Simulation summary

Sr2Pt4AgAs3 (P-4m2) by DFT-PBEsol => mean atomic volume 20 Å^3/atom
C15H10O2 (P-1), at 1 GPa by rVV10 => mean atomic volume 9 Å^3/atom [experiment: C15H10O2 (P-1) at ambient pressure: volume 9.78 Å³/atom (296 K, diffraction)]
Nb6Cr (C2/m), +2% biaxial strain in the (010) plane by DFT-r2SCAN => mean atomic volume 17 Å^3/atom
AlAsSe (P2<sub>1</sub>/m, No. 11) by DFT (LDA) => mean atomic volume 25 Å^3/atom
COS (R3m), -1% biaxial strain in the (10-10) plane by HSE06+D3 => mean atomic volume 23 Å^3/atom
Sr<sub>3</sub>Bi<sub>2</sub>Se<sub>4</sub>Te<sub>2</sub> (R-3m, No. 166) by r²SCAN+D3(BJ) => mean atomic volume 32 Å^3/atom
Ca<sub>4</sub>Ti<sub>3</sub>O<sub>10</sub> (I4/mmm, No. 139), 20 GPa by DFT-r2SCAN => mean atomic volume 11 Å^3/atom
ScHfIrCo (F-43m, No. 216), (110) in-plane biaxial strain of -2% by MACE-MPA-0 (machine-learned potential) => mean atomic volume 16 Å^3/atom
MgBi<sub>2</sub>O<sub>6</sub> (P4<sub>2</sub>/mnm, No. 136) by SOGGA => mean atomic volume 13 Å^3/atom
Ba<sub>2</sub>SO (Pnnm, No. 58) by SevenNet-l3i5 (machine-learned potential) => mean atomic volume 28 Å^3/atom
Hf<sub>2</sub>OsAl<sub>3</sub> (P6<sub>3</sub>/mmc, No. 194) by DFT-PBEsol => mean atomic volume 16 Å^3/atom
ZnPb<sub>4</sub>Se<sub>4</sub>Te (I4mm, No. 107) by DFT-PBEsol => mean atomic volume 28 Å^3/atom
In2SnGeTe4 (P-1), P-1 order by MACE-MPA-0 (machine-learned potential) => mean atomic volume 30 Å^3/atom
Zr<sub>4</sub>CrC<sub>2</sub>N<sub>3</sub> (I4mm, No. 107) by HSEsol (remark: not the ground state; doubtful) => mean atomic volume 12 Å^3/atom
SrIr4P3 (P4/mmm) by MS-PBEl => mean atomic volume 17 Å^3/atom
NbVRu<sub>3</sub>Ge<sub>2</sub> (R3m, No. 160) by DFT-r2SCAN => mean atomic volume 15 Å^3/atom
GeCl2F2 (Fdd2) by PET-MAD-S 1.6+D3(BJ) (machine-learned potential) => mean atomic volume 24 Å^3/atom
SbS (P-3m1, No. 164), (0001) in-plane biaxial strain of -0.5% by PET-OMat-S+D3(BJ) (machine-learned potential) => mean atomic volume 25 Å^3/atom
Au2ZnSnS4 (I-42m) by PBEsol+U => mean atomic volume 22 Å^3/atom
Ag4InSn2Sb (I4/mmm) by GAM => mean atomic volume 28 Å^3/atom
Sc<sub>2</sub>Ni<sub>2</sub>Zn (Immm, No. 71) by PET-OMat-S (machine-learned potential) => mean atomic volume 16 Å^3/atom
LaPS (Pnma, No. 62), -1.5% strain applied along the [100] axis by DFT-PBEsol => mean atomic volume 22 Å^3/atom
Cd<sub>2</sub>SSe (Fddd, No. 70) by DFT-PBEsol (remark: doubtful: it relaxed to a cell whose proportions differ from the given one's by over 8%) => mean atomic volume 21 Å^3/atom
Ga<sub>3</sub>Al<sub>5</sub>As<sub>8</sub> (Cm, No. 8), +0.75% strain applied along the [001] axis by DFT-r2SCAN => mean atomic volume 23 Å^3/atom